Calculated properties

tetragonal Te₅Tl₂ (space group I4/m); DFT-LDA; elastic constant C44 10.96 GPa; Poisson's ratio (Hill average) 0.239; longitudinal speed of sound in a polycrystal 2.375 km/s; transverse speed of sound in a polycrystal 1.391 km/s; elastic Debye temperature 142.8 K
tetragonal C₂Hf₃MoN₂ (space group P4mm); MACE-MPA-0 (machine-learned potential); elastic constant C44 122.9 GPa
hexagonal zinc selenide (space group P6₃mc), lattice fixed to that of ZnS; MACE-MPA-0 (machine-learned potential); elastic constant C44 15.98 GPa
SnGeSi12 (space group R3m); PET-MAD-S 1.6 (machine-learned potential); elastic constant C44 43.80 GPa; Poisson's ratio (Hill average) 0.245; Vickers hardness (empirical estimate) 7.479 GPa; longitudinal speed of sound in a polycrystal 7.056 km/s; transverse speed of sound in a polycrystal 4.098 km/s; elastic Debye temperature 488.8 K
rhombohedral GaInS₂ (space group R3m); SevenNet-0+D3(BJ) (machine-learned potential); elastic constant C44 7.55 GPa
tetragonal NiPd₃PtSi₅ (space group P4mm); PET-OMat-S (machine-learned potential); elastic constant C44 11.93 GPa; Poisson's ratio (Hill average) 0.469; longitudinal speed of sound in a polycrystal 4.601 km/s; transverse speed of sound in a polycrystal 1.111 km/s; elastic Debye temperature 157.6 K
rhombohedral zinc silicon nitride (space group R3m); PET-OMat-S+D3(BJ) (machine-learned potential); elastic constant C44 77.04 GPa
GaAlAsSb (space group R3m); DFT (PBE); elastic constant C44 29.55 GPa
tetragonal AsBaPPd₂ (space group P4mm); PET-OMat-S (machine-learned potential); elastic constant C44 22.94 GPa
hexagonal C₃NbTa₂ (space group P6̄2c), lattice fixed to that of Ta₂NbN₃; PET-OMat-S (machine-learned potential); elastic constant C44 151.3 GPa
LiInSeTe (space group P3m1); MACE-MPA-0 (machine-learned potential); elastic constant C44 8.99 GPa; Poisson's ratio (Hill average) 0.324; longitudinal speed of sound in a polycrystal 2.986 km/s; transverse speed of sound in a polycrystal 1.525 km/s; elastic Debye temperature 174.7 K
tetragonal AsBiNa₆ (space group P4/mmm); DFT (PBE) (remark: doubtful); elastic constant C44 21.53 GPa; Poisson's ratio (Hill average) 0.297; longitudinal speed of sound in a polycrystal 3.189 km/s; transverse speed of sound in a polycrystal 1.712 km/s; elastic Debye temperature 192.7 K
CuAu-ordered copper indium telluride (space group P4̄m2), 2 GPa; DFT (PBEsol); elastic constant C44 27.07 GPa; Poisson's ratio (Hill average) 0.351; longitudinal speed of sound in a polycrystal 3.725 km/s; transverse speed of sound in a polycrystal 1.785 km/s; elastic Debye temperature 195.4 K; vs observed: CuInTe2 (I-42d) at ambient pressure: longitudinal speed of sound = 3.516 km/s (polycrystal, 295 K, ultrasonic pulse-echo), transverse speed of sound = 1.853 km/s (polycrystal, 295 K, ultrasonic pulse-echo); CuInTe2 (chalcopyrite, I-42d) at ambient pressure: Debye temperature = 195 K; CuInTe2 (I-42d) at ambient pressure: Poisson's ratio = 0.313
K2IBr (space group P4/mmm); SevenNet-0 (machine-learned potential); elastic constant C44 2.14 GPa
trigonal Hg₂S₃SeZn₂ (space group P3m1); Stillinger-Weber (force field); elastic constant C44 24.22 GPa; Poisson's ratio (Hill average) 0.340; longitudinal speed of sound in a polycrystal 4.256 km/s; transverse speed of sound in a polycrystal 2.093 km/s; elastic Debye temperature 245.6 K
rhombohedral Fe₃Na₃O₈Pt (space group R3̄m); PET-OMat-S (machine-learned potential) (remark: not the ground state); elastic constant C44 35.68 GPa; Poisson's ratio (Hill average) 0.262; longitudinal speed of sound in a polycrystal 5.647 km/s; transverse speed of sound in a polycrystal 3.207 km/s; elastic Debye temperature 465.2 K
tetragonal CdCu₂Se₄Zr (space group I4̄2m); SevenNet-l3i5 (machine-learned potential); elastic constant C44 15.81 GPa; Poisson's ratio (Hill average) 0.403; longitudinal speed of sound in a polycrystal 3.593 km/s; transverse speed of sound in a polycrystal 1.447 km/s; elastic Debye temperature 166.0 K
tetragonal Fe₂Pd (space group I4/mmm); MACE-MPA-0 (machine-learned potential); elastic constant C44 76.58 GPa; Poisson's ratio (Hill average) 0.343; longitudinal speed of sound in a polycrystal 4.846 km/s; transverse speed of sound in a polycrystal 2.372 km/s; elastic Debye temperature 333.6 K
trigonal AlGa₂In₃P₆ (space group P31m); PET-OMat-S (machine-learned potential); elastic constant C44 32.21 GPa; Poisson's ratio (Hill average) 0.263; Vickers hardness (empirical estimate) 5.673 GPa; longitudinal speed of sound in a polycrystal 5.346 km/s; transverse speed of sound in a polycrystal 3.032 km/s; elastic Debye temperature 350.0 K
tetragonal tantalum arsenide (space group I4₁md); SevenNet-l3i5 (machine-learned potential); elastic constant C44 72.47 GPa; Poisson's ratio (Hill average) 0.330; longitudinal speed of sound in a polycrystal 4.877 km/s; transverse speed of sound in a polycrystal 2.455 km/s; elastic Debye temperature 314.6 K
tetragonal LiO₂Ti (space group P4/mmm); CHGNet 0.3.0 (machine-learned potential); elastic constant C44 69.94 GPa; Poisson's ratio (Hill average) 0.338; longitudinal speed of sound in a polycrystal 7.378 km/s; transverse speed of sound in a polycrystal 3.647 km/s; elastic Debye temperature 589.9 K
cubic Ag₂AlLi (space group Fm3̄m); DFT (PBEsol); elastic constant C44 63.53 GPa; Drude plasma energy (mean over directions) 8.422 eV; resistivity times mean free path, ρλ (mean over directions) 8.648 10⁻¹⁶ Ω m²; Poisson's ratio (Hill average) 0.310; longitudinal speed of sound in a polycrystal 4.466 km/s; transverse speed of sound in a polycrystal 2.344 km/s
Ti2NiSi6 (space group I4/mmm); PET-OMat-S (machine-learned potential); elastic constant C44 104.8 GPa; Poisson's ratio (Hill average) 0.230; longitudinal speed of sound in a polycrystal 7.852 km/s; transverse speed of sound in a polycrystal 4.652 km/s; elastic Debye temperature 618.0 K
rhombohedral As₂In₅P₃ (space group R3m); PET-OMat-S (machine-learned potential); elastic constant C44 25.65 GPa; Poisson's ratio (Hill average) 0.271; Vickers hardness (empirical estimate) 4.372 GPa; longitudinal speed of sound in a polycrystal 4.336 km/s; transverse speed of sound in a polycrystal 2.432 km/s; elastic Debye temperature 266.3 K
hexagonal Al₉EuPdRh (space group P6̄m2); SevenNet-l3i5 (machine-learned potential); elastic constant C44 28.89 GPa; Poisson's ratio (Hill average) 0.378; longitudinal speed of sound in a polycrystal 4.943 km/s; transverse speed of sound in a polycrystal 2.190 km/s; elastic Debye temperature 276.6 K
Bi2TeSe (space group P3m1); SevenNet-0+D3(BJ) (machine-learned potential); elastic constant C44 19.35 GPa
tetragonal Ag₃Ga₃TaY (space group P4̄m2); PET-OMAD-S (machine-learned potential); elastic constant C44 54.65 GPa; Poisson's ratio (Hill average) 0.318; longitudinal speed of sound in a polycrystal 4.047 km/s; transverse speed of sound in a polycrystal 2.089 km/s; elastic Debye temperature 266.8 K
rock-salt ZrN (space group Fm-3m); PW91; elastic constant C44 120.4 GPa; Poisson's ratio (Hill average) 0.249; longitudinal speed of sound in a polycrystal 7.933 km/s; transverse speed of sound in a polycrystal 4.583 km/s; elastic Debye temperature 659.4 K; vs observed: C44 = 138 GPa (rock salt), Poisson's ratio = 0.22 (sound velocity), Debye temperature = 515 K (calorimetric)
Pb2SnTiO6 (space group P4/mmm); SevenNet-l3i5 (machine-learned potential); elastic constant C44 72.40 GPa
tetragonal AgAl₂Co (space group P4/mmm); PET-OMat-S (machine-learned potential); elastic constant C44 61.75 GPa; Poisson's ratio (Hill average) 0.313; longitudinal speed of sound in a polycrystal 5.296 km/s; transverse speed of sound in a polycrystal 2.764 km/s; elastic Debye temperature 381.3 K
rhombohedral SSeSn₂ (space group R3̄m), lattice fixed to that of Ge₂SSe; DFT (PBE); elastic constant C44 87.80 GPa; Poisson's ratio (Hill average) 0.369; longitudinal speed of sound in a polycrystal 4.758 km/s; transverse speed of sound in a polycrystal 2.166 km/s; elastic Debye temperature 262.1 K
tetragonal As₂Ga₃P (space group I4̄m2); MACE-MPA-0 (machine-learned potential); elastic constant C44 49.73 GPa; Poisson's ratio (Hill average) 0.272; Vickers hardness (empirical estimate) 5.802 GPa; longitudinal speed of sound in a polycrystal 5.075 km/s; transverse speed of sound in a polycrystal 2.841 km/s; elastic Debye temperature 332.6 K